First-principles data

formula	symmetry	case	theory	remark	result	measured
wurtzite InSb	-	-	DFT (LDA)	without LO-TO splitting	ω_max(Γ) 185 cm-1	InSb (zinc blende, F-43m): highest zone-centre phonon = 180 cm⁻¹ (Raman spectroscopy)
H2MnO2	C2/m	-1% uniaxial strain along [100]	rev-vdW-DF2	-	average volume per atom 8.7 Å³ per atom	unstrained H2MnO2 (P-3m1): volume = 8.20 Å³/atom (300 K, diffraction)
ReMoS2Se2	Pm	-	PBE+D3(BJ)	-	enthalpy of formation -0.58 eV atom⁻¹	-
lutetium tantalum oxide (LuTaO4)	Pc	-	DFT-PBEsol	-	average volume per atom 12.0 Å³ per atom	LuTaO4 (P2/c): volume = 11.92 Å³/atom (diffraction)
tin silicide (SnSi11)	P-4m2	under biaxial strain of +1% in the (001) plane	GFN1-xTB (tight binding)	-	lowest Γ-point phonon frequency excluding acoustic modes (imaginary reported as negative) 51.58 cm-1	-
ordered AsTa0.5Nb0.5O4	Pm	-	DFT-PBEsol	-	avg. NN distance at the As site (7 neighbors) 2.313 Å	-
ZnGeH6	Imma	-	GLLB-SC	-	reciprocal of the direction-averaged inverse hole effective mass 0.464 m_0	-
GeC	P3m1	-4.5% biaxial strain in the (0001) plane	HSE06@PBE	-	calculated minimum direct band gap 4.250 eV	-
ordered In0.8Al0.2P0.8As0.2	Imm2	-	DFT-PBEsol	doubtful: it includes the strain energy of another functional's geometry	enthalpy of formation -0.25 eV atom⁻¹	-
ordered W0.5Mo0.5	Cmmm	under biaxial strain of -1.5% in the (001) plane	PET-OMat-S (machine-learned potential)	-	average volume per atom 15.7 Å³ per atom	-
tantalum arsenide (TaAs)	I41md	-	optB88-vdW	-	C44 82.36 GPa; Poisson's ratio νH in the Hill approximation 0.278; longitudinal sound speed in the polycrystalline material 4.916 km/s; polycrystalline shear wave velocity 2.727 km/s; Debye temperature (elastic) 346.3 K	-
InGaAl2O6	R3	-1% biaxial strain in the (0001) plane	SevenNet-l3i5+D3(BJ) (machine-learned potential)	-	average volume per atom 9.8 Å³ per atom	-
Sb2RuFeO6	Pmm2	-	MACE-MPA-0 (machine-learned potential)	-	average volume per atom 13.9 Å³ per atom	-
orthorhombic LaVO3	-	-	DFT (LDA)	-	electronic density of states near the Fermi level (within about 0.4 eV) 0.549 states/eV per atom; near-EF spin polarization 78.52 %; maximum local spin moment 1.401 Bohr magnetons	ordered moment = 1.2 μB (for V)
ordered Mg0.5Hg0.5Se	P-4m2	-	DFT (LDA)	-	average volume per atom 27.0 Å³ per atom	-
antifluorite K2Te	-	-	DFT-PBEsol	-	me* 0.29 m_0	-